Calculated properties

Task: estimate the r²SCAN result for AsRuTe (P2₁/c, monoclinic).
Answer: volume 19.9 Å³/atom

Q: What does HSE give for Cd₂HgO₃ (R3̄m, rhombohedral)?
A: The calculated least direct gap is 1.48 eV and the calculated band gap with spin-orbit coupling is 1.34 eV.

Q: What does r²SCAN give for a Cu₉Si₄Sr(001) slab (I4/mcm, tetragonal)?
A: The adsorption energy of whole H2 in r2SCAN is -0.08 eV.

Q: What does r2SCAN+rVV10 give for Sb₂Sn₂Te₅ (P3̄m1, trigonal)?
A: The magnetic moment is 0.00 μB/atom.

Task: estimate the r²SCAN result for a dilute H solute in ζ-Mn2N (Pbcn).
Answer: heat of solution of H on N's site 0.04 eV, heat of solution of H on N's site at saturation 0.10 eV and change of volume by one atom of H on N's site -2.5 Å³

Task: estimate the r2SCAN+rVV10 result for an InSe₄Ta₂(010) slab (Imm2, orthorhombic).
Answer: work function 4.12 eV

Task: estimate the HSE result for Li₂S₃Te (P2₁/c, monoclinic).
Answer: calculated least direct gap 1.66 eV
Experiment gives it a band gap of 1.95 eV (powder, diffuse reflectance).

Q: What does r2SCAN+rVV10 give for LaMgPdSi₂ (P4/nmm, tetragonal)?
A: The shear modulus is 55 GPa and the Young's modulus is 138 GPa.

Q: What does HSE give for LaNb₃O₁₂Sr₃ (R3, rhombohedral)?
A: The calculated band gap is 4.73 eV.

Q: What does r²SCAN give for Cu₂PtSc (Pmmn, orthorhombic)?
A: The shear modulus is 44 GPa and the Young's modulus is 119 GPa.

Task: estimate the r2SCANh result for PbSi₅₃ (F4̄3m, cubic).
Answer: magnetic moment 0.00 μB/atom

Task: estimate the r²SCAN result for a monazite-type O₄SeSr(010) slab.
Answer: surface energy 0.38 J/m2

Task: estimate the r²SCAN result for an Al₆Lu₁₇O₃₆Ru(001) slab (P1, triclinic) (remark: may be polar).
Answer: surface energy 1.57 J/m2

Q: What does HSE give for LaP₇ (P2₁/c, monoclinic)?
A: The calculated least direct gap is 1.56 eV.

Q: What does r2SCAN+rVV10 give for BHf₄N₃ (I4/mmm, tetragonal)?
A: The formation energy is -1.74 eV/atom.

Task: estimate the r²SCAN result for a monoclinic AgO(111) slab.
Answer: work function 5.89 eV

Q: What does r²SCAN give for Lu₂O₄Sr (Cmcm, orthorhombic)?
A: The density is 8.45 g/cm³, the energy above competing phases is 33 meV/atom and the cohesive energy is 6.72 eV/atom.

Task: estimate the r²SCAN result for As₂Ni₃Rb (C2/m, monoclinic).
Answer: formation energy -0.35 eV/atom

Task: estimate the r²SCAN result for a CuHfIr(001) slab (Cmcm, orthorhombic).
Answer: surface energy 2.06 J/m2

Q: What does r²SCAN give for the (112) surface of Ta4VGe3 (I4/mcm)?
A: The surface energy is 2.10 J/m2.

Q: What does r²SCAN give for Co₄Fe₃Si (I4/mmm, tetragonal)?
A: The magnetic moment is 1.97 μB/atom.

Q: What does an optimally tuned hybrid (PBE-based, with a spin-orbit correction) give for AsB₂P (I4̄2d, tetragonal)?
A: The calculated excess of the least direct gap over the band gap, by the optimally tuned hybrid is 0.19 eV.

Q: What does r2SCAN+rVV10 give for Ag₂₄P₇RuTe₃₂ (P1, triclinic)?
A: The volume is 28.8 Å³/atom.

Q: What does r²SCAN give for an AlBe₃Ta₂(101̄0) slab (P6₃/mmc, hexagonal)?
A: The surface energy is 2.79 J/m2.